L10 PtHg by PBEsol (remark: doubtful) -> E$_{form}$ 0.0 eV per atom
SnO$_{2}$ in P3$_{1}$21, #152 by PBE (remark: without LO-TO splitting) -> highest optical phonon frequency at Γ 720 cm^-1 [expt.: SnO2 (rutile, P42/mnm): highest zone-centre phonon = 779.2 cm⁻¹ (powder, Raman)]
RuCu$_{2}$Al$_{6}$ in I4/mmm, #139 by MACE-MPA-0 (machine-learned potential) -> E$_{form}$ -0.2 eV per atom
B-Ta2O5 in C2/c, +4.5% shear strain between [001] and [010] by r2SCAN (remark: doubtful) -> CBM effective mass 1.25 m0
Th2In in I4/mcm by r2SCAN -> near-Fermi-level density of states (DOS, window half-width ≈ 0.2 eV) 0.948 states/eV per atom
CdZnO$_{2}$ in R3m, #160 by PBEsol -> atomic volume 14 Å3/atom
Ba$_{2}$TiVS$_{6}$ in P$\bar{3}$m1, #164, -1% biaxial strain in the (0001) plane by r2SCAN -> largest single-site spin moment (m$_{max}$) 0.602 μB
α-MnTe by PBE -> largest single-site spin moment (m$_{max}$) 4.075 μB [expt.: ordered moment = 5 μB (NiAs type, for Mn)]
ScHgC2 in P4/nmm by PET-OMat-S (machine-learned potential) -> atomic volume 16 Å3/atom
PbHg$_{2}$Zn$_{2}$O$_{5}$ in C2/m, #12 by PBEsol (remark: doubtful: it includes the strain energy of another functional's geometry) -> E$_{form}$ -0.7 eV per atom
In4GaAl2P7 in R3m, -3% uniaxial strain along [0001], other dimensions held by PBE -> CBM effective mass 0.17 m0
SnO in Pmn2$_{1}$, #31 by HSE06@PBE -> calculated band gap E$_{g}$ 2.2 eV [expt.: SnO (P4/nmm): band gap = 0.7 eV (indirect, approximate)]